We ran r2SCAN+U on Li5Mn2NiO8 (C2/m) and found that its magnetic moment is 0.4 μB/atom.
When Cs2I6Mo (Fm-3m) is calculated with r2SCAN+U+rVV10, the magnetic moment is 0.0 μB/atom.
When Cl4Cs2F2Mn (I4/mmm) is calculated with r2SCAN+U+rVV10, the magnetic moment is 0.0 μB/atom.
When MnSb2Zr5 (I4/mcm) is calculated with r²SCAN, the magnetic moment is 0.0 μB/atom.
We ran r²SCAN on CrMn6V5 (Immm) and found that its magnetic moment is 0.1 μB/atom.
When F6MgMoNa (P-31c) is calculated with r2SCAN+U, the magnetic moment is 0.3 μB/atom.
We ran r2SCAN+U+rVV10 on Cl7Mn2Rb3 (I4/mmm) and found that its magnetic moment is 0.0 μB/atom.
When As4CaFe6 (P-6m2) is calculated with r²SCAN, the magnetic moment is 0.0 μB/atom.
When BaCr3CsF12 (C2/c) is calculated with r2SCAN+U, the magnetic moment is 0.0 μB/atom.
When As7Ca2Fe12 (Pm) is calculated with r²SCAN, the magnetic moment is 0.0 μB/atom.
We ran r2SCAN+rVV10 on C4H6CuN8 (P2_1/c) and found that its magnetic moment is 0.1 μB/atom.
When La6PdZn2 (P-62m) is calculated with r²SCAN, the magnetic moment is 0.0 μB/atom.
We ran r²SCAN on Ga2Ni2Zr (P4/nmm) and found that its magnetic moment is 0.0 μB/atom.
When NiP3O9 (P212121) is calculated with r2SCAN+U, the magnetic moment is 0.0 μB/atom.
We ran r2SCAN+U on Ba2F8RbV (P2/m) and found that its magnetic moment is 0.2 μB/atom.
When Br8Ga2Mn3 (C2/m) is calculated with r2SCAN+U+rVV10, the magnetic moment is 0.0 μB/atom.
We ran r2SCAN+U on KCuPO4 (Cmce) and found that its magnetic moment is 0.0 μB/atom.
We ran r2SCAN+U on Mn2O20Ta6Zn3 (P1) and found that its magnetic moment is 0.0 μB/atom.
We ran r2SCAN+U+rVV10 on Cl6Na2PbV (R3) and found that its magnetic moment is 0.3 μB/atom.
When SrAg4Br8 (R-3m) is calculated with r2SCAN+rVV10, the magnetic moment is 0.1 μB/atom.
We ran r2SCAN+U on KFe(CO3)(PO4) (P21) and found that its magnetic moment is 0.0 μB/atom.
When In2Sc3Ti3 (Pm) is calculated with r²SCAN, the magnetic moment is 0.9 μB/atom.
We ran r2SCAN+U on NaCuPO4 (P212121) and found that its magnetic moment is 0.0 μB/atom.
When Ti4Fe (I4/mmm) is calculated with r²SCAN, the magnetic moment is 0.0 μB/atom.
When BCo6Sn2 (Fm-3m) is calculated with r²SCAN, the magnetic moment is 0.0 μB/atom.
We ran r2SCAN+U on Li2CuCo(PO4)2 (P21/m) and found that its magnetic moment is 0.0 μB/atom.
When Cs2RbMn2Br7 (I4/mmm) is calculated with r2SCAN+U+rVV10, the magnetic moment is 0.0 μB/atom.
When BrCl3CuRb2 (Aea2) is calculated with r2SCAN+U+rVV10, the magnetic moment is 0.1 μB/atom.
When Na3Np2Se6Y (C2/m) is calculated with r2SCAN+rVV10, the magnetic moment is 0.7 μB/atom.
We ran r²SCAN on NiPdRhTi (Pmmm) and found that its magnetic moment is 0.2 μB/atom.
When B4PuW (Pbam) is calculated with r²SCAN, the magnetic moment is 0.0 μB/atom.
We ran r2SCAN+U on pyrochlore Mn2O7Y2 and found that its magnetic moment is 0.5 μB/atom. In the lab, Mn2O7Y2 (Fd-3m) shows a saturation moment per atom of 0.4818 μB (powder, 5 K, magnetization versus field).